With PBE+D3(BJ), we obtain for InGaTe2 in P-6m2 an atomic volume of 32.4 A^3/atom. Calculations on wurtzite ZnO in P63mc (-1% uniaxial strain along [11-20]) with Tersoff (force field) yield an atomic volume of 11.7 A^3/atom. Experiment gives unstrained ZnO (P63mc) a volume of 11.90 Å³/atom (298 K, diffraction). Calculations on Ge2Sb2Se2Te3 in Cm (-0.75% biaxial strain in the (100) plane) with DFT (PBEsol) yield an atomic volume of 27.6 A^3/atom. Calculations on C6 Si5 Sn1 in Pm (+0.75% (001) biaxial strain) with DFT (PBEsol) yield an atomic volume of 11.3 A^3/atom. Calculations on GeSi5 in P2/m with PET-OMAD-S (machine-learned potential) yield an atomic volume of 20.4 A^3/atom. With MACE-MPA-0 (machine-learned potential), we obtain for C2 Hf1 N5 Ti6 in R3m an atomic volume of 10.1 A^3/atom. With DFT (PBE), we obtain for Al1 Ru2 W1 in P4/mmm an atomic volume of 14.2 A^3/atom. Calculations on Mo2 Si8 Ta1 W1 in Pmmm (+0.75% (100) biaxial strain) with DFT (r2SCAN) yield an atomic volume of 13.8 A^3/atom. With PBE+D3(BJ), we obtain for BiSb5Te9 in Cm (+1.2% biaxial strain in the (001) plane) an atomic volume of 32.2 A^3/atom. With DFT (PBE), we obtain for In1 O4 Sc1 Zn1 in R3m an atomic volume of 13.1 A^3/atom. With DFT (r2SCAN), we obtain for zeta-Fe2N-type W₂C an atomic volume of 12.5 A^3/atom. With DFT (PBEsol), we obtain for half-Heusler LiAuSb an atomic volume of 21.1 A^3/atom.